r2SCAN+SOC gives ZrTa5Al3C3 in Cm, monoclinic a volume of 14.7 Å³ per atom.
rVV10 gives CuAlCOCl4 in P-1, triclinic a volume of 22.9 Å³ per atom. Experimentally, it has a volume of 24.41 Å³/atom (298 K, diffraction).
DFT-r2SCAN predicts that Ca3SeC3 in P-6m2 has a volume of 19.1 Å³ per atom.
PET-MAD-S 1.6 (machine-learned potential) predicts that Zr2Rh2AsP in P-4m2, tetragonal has a volume of 18.5 Å³ per atom.
EAM (force field) gives W2Mo3 in I4/mmm, tetragonal a volume of 15.8 Å³ per atom.
r2SCAN+rVV10 predicts that Hf2VSi2Ge in Cmmm, orthorhombic has a volume of 16.1 Å³ per atom.
DFT (LDA) gives In2AlBP4 in Amm2, orthorhombic a volume of 19.8 Å³ per atom.
PET-OMAD-S (machine-learned potential) gives T2-MgAl2C2 in P-3m1, trigonal a volume of 11.3 Å³ per atom. As measured, it has a volume of 11.49 Å³/atom (298 K, diffraction).
HSEsol predicts that In4AlAs4Sb in R3m has a volume of 27.7 Å³ per atom.
DFT-r2SCAN predicts that Ca3W2N6 in I4/mmm, tetragonal has a volume of 13.5 Å³ per atom.
DFT-PBEsol gives CaMgAu2Al in F222, orthorhombic a volume of 20.8 Å³ per atom.
optPBE-vdW gives Pb2CdSnSe4 in P2/m, monoclinic a volume of 28.3 Å³ per atom.
MACE-MPA-0 (machine-learned potential) gives ZrNbMoCu in F-43m, cubic a volume of 16.9 Å³ per atom.
DFT-HSE06 gives K2SrSnTe4 in I-42m, tetragonal a volume of 37.4 Å³ per atom.
DFT-PBEsol predicts that ZnSiO3 in C2/m, monoclinic has a volume of 9.5 Å³ per atom. In experiments on ZnSiO3 (C2/c), the volume is 11.05 Å³/atom (diffraction).
DFT (LDA) gives stannite Cu2CdSiTe4 in I-42m a volume of 27.0 Å³ per atom.